First-principles data

In the lab, ScN (Fm-3m) shows a bulk modulus of 221 GPa (powder, synchrotron XRD in a diamond anvil cell to 53.9 GPa). r2SCAN predicts that rock-salt ScN (Fm-3m) has a K_0 of 213 GPa.

LDA predicts that Ag5CuIn2 (Pmm2) (remark: doubtful: it includes the strain energy of another functional's geometry) has an E_f of 0.0 eV per atom.